DFT results

scheelite SrWO4 (space group I41/a) by DFT (r2SCAN) => calculated band gap Eg 5.0 eV
CuAl2-type FeGe2 by PBE0 => spin contribution to the Fe magnetic moment 2.65 Bohr magnetons; vs measured: ordered moment 1 μB (for Fe, 4.2 K, approximate)
Li2In2GeS6 (space group Cc) by DFT-PBEsol => formation energy -0.8 eV atom⁻¹
titanite-type CaSi2O5 (space group C2/c) by PBEsol, at 300 K with vibrations, on the crystal relaxed again in that => volume per atom 10 Å³ per atom; vs measured: volume 10.00 Å³/atom (diffraction)
chalcopyrite CdSnAs2 (space group I-42d) by optB88-vdW => longitudinal velocity of sound 3.80 km s⁻¹, transverse sound velocity 2.01 km s⁻¹, θ_Debye 216 K; vs measured: transverse speed of sound 2.06 km/s, Debye temperature 228 K (chalcopyrite, ceramic, calorimetric, heat capacity)
LuPd3 (space group Pm-3m) by MACE-MPA-0 (a learned potential that was trained on PBE), at its own relaxed structure and not DFT's => formation energy -0.9 eV atom⁻¹
BaSO4 (space group Pnma) by MS2 => c33 104 GPa, c44 5.2 GPa, c66 21.8 GPa
α-PdSn2 by OFR2 => volume per atom 21 Å³ per atom; vs measured: volume 21.37 Å³/atom (diffraction)
rhombohedral Sb by optB88-vdW => c33 36.9 GPa, c44 29.1 GPa, c66 33.8 GPa; vs measured: C33 45 GPa (single crystal, 295 K), C44 39.6 GPa (trigonal, single crystal, 298 K), C66 34.2 GPa (single crystal, ultrasonic pulse echo)
CoGa3 (space group P4_2/mnm) by PET-OMat (a learned potential that was trained on PBE), at its own relaxed structure and not DFT's => formation energy -0.3 eV atom⁻¹; vs measured: formation enthalpy -117.6 kJ/mol (powder, 298 K, direct synthesis calorimetry)
Ba2In2Se5 (space group Pbca) by hybrid DFT (HSE06) => calculated band gap Eg 2.4 eV
InBr (space group Cmcm) by HSE06+D3 => formation energy -0.7 eV atom⁻¹; vs measured: formation enthalpy -175.3 kJ/mol, or -0.9084 eV/atom (298 K)